We ran r²SCAN on SnSi3C4 (Cm) and found that its mean atomic volume is 12 A^3/atom.
When 6H-SiC (#186) is calculated with PBE (remark: doubtful: it includes the strain energy of another functional's geometry), the formation energy from the elements is -0.2 eV/atom. Experiment gives it a formation enthalpy of -65.2 kJ/mol (6H, 298 K).
We ran RPBE on hexagonal InCoNi (#194) (at the lattice parameters of NiAuIn) and found that its DOS within ~0.2 eV of E_F is 1.624 states/eV per atom, its spin polarization P close to the Fermi level is -66.46 % and its maximum spin magnetic moment on a single atom is 1.538 Bohr magnetons.
When trigonal Bi2Pt (#157) (-1% (0001) biaxial strain) is calculated with r²SCAN, the theoretical band gap E_g is 0.0 eV. Experiment gives unstrained Bi2Pt (trigonal layered, P31m) a band gap of 0 eV (metallic, no gap).
When tetragonal GaCuRe2 (#123) is calculated with PET-OMat-S (machine-learned potential), the bulk modulus K is 229 GPa.
We ran PBEsol on InLiO (P4/mmm) (at 2.5 GPa) and found that its DOS within ~0.2 eV of E_F is 0.145 states/eV per atom.
When cubic PtIn6Ge2O9 (#225) (+1% (001) biaxial strain) is calculated with SevenNet-l3i5 (machine-learned potential), the E_strain is 1.180 meV atom⁻¹ and the direction-averaged in-plane stress σ_ip (positive for tension) is 1.267 GPa.
We ran PBEsol on ZrNbCl6 (Fm-3m) and found that its mass per unit volume is 2.831 g/cm3, its ⟨d_NN⟩ is 2.421 Å, its a-axis lattice constant is 9.764 Å and its average nearest-neighbor distance at the 6-coordinate Nb site is 2.414 Å.
When hexagonal ordered MoS0.5Se1.5 (#187) (-1% (0001) biaxial strain) is calculated with SCAN, the conduction-band effective mass is 0.61 m₀.
When AlMo3C2 MAX phase (-1.2% (0001) biaxial strain) is calculated with r²SCAN, the DOS within ~0.4 eV of E_F is 0.727 states/eV per atom, the E_strain is 4.215 meV atom⁻¹ and the direction-averaged in-plane stress σ_ip (positive for tension) is -4.300 GPa.
We ran PBE on rhombohedral Mn3CaSi7 (#167) and found that its formation energy from the elements is -0.2 eV/atom.
When trigonal SnVSe4 (#164) is calculated with r²SCAN+rVV10, the net magnetic moment μ is 0.2 μB/atom.
When orthorhombic PdPtGeSi (#31) is calculated with PBEsol, the mean atomic volume is 15 A^3/atom.
We ran WC on ReO3-type AlF3 (ε_biax = +2% in the (001) plane, all other strains zero) and found that its E_strain is 9.433 meV atom⁻¹ and its direction-averaged in-plane stress σ_ip (positive for tension) is 6.097 GPa.
When trigonal PbSiN2 (#156) (-1% (0001) biaxial strain) is calculated with HSE06@PBE, the theoretical band gap E_g is 1.3 eV.
When Mg2Sn (P63/mmc) (on the lattice of Ti2Sn) is calculated with PBEsol, the theoretical band gap E_g is 0.0 eV. When unstrained Mg2Sn (antifluorite, Fm-3m) is measured, the band gap is 0.33 eV (0 K).
When orthorhombic NbAlO4 (#44) (ε_biax = +3% in the (001) plane, all other strains zero) is calculated with PBE (remark: doubtful), the conduction-band effective mass is 3.44 m₀.
When hexagonal WHfN2 (#187) (-2.4% (0001) biaxial strain) is calculated with PBEsol, the DOS within ~0.2 eV of E_F is 0.198 states/eV per atom and the average Fermi velocity is 3.176 10⁵ m/s.
When MoRu2Al (Fm-3m) is calculated with PBEsol, the elastic stiffness constant C44 is 119.3 GPa, the ν_VRH is 0.339, the polycrystalline longitudinal sound velocity is 6.370 km s⁻¹, the transverse sound velocity v_t of the polycrystalline aggregate is 3.147 km s⁻¹ and the θ_D from the mean sound velocity is 437.6 K.
When frohbergite (FeTe2) (+2% strain along [010], no Poisson relaxation) is calculated with PBE (remark: doubtful: the gap is so narrow that the bands may be crossed or inverted), the theoretical E_g^dir is 0.608 eV.
When orthorhombic TiIrCoRuSi8 (#25) (at the lattice parameters of RuCoIrNiSi8) is calculated with r²SCAN, the theoretical band gap E_g is 0.0 eV.
When L10 CoPt (P4/mmm) (spins alternating (110) planes) is calculated with PBE, the mass per unit volume is 15.78 g/cm3 and the ⟨d_NN⟩ is 2.649 Å. Experimentally, CoPt (phase not stated) has a density of 15.7 g/cm³ (X-ray density).
We ran r²SCAN+rVV10 on pyrite-type RuSe2 and found that its mean atomic volume is 18 A^3/atom. In experiments on it, the volume is 17.41 Å³/atom (diffraction).
We ran PBEsol on monoclinic Ge2Sn2S3Se (#6) and found that its mean atomic volume is 22 A^3/atom.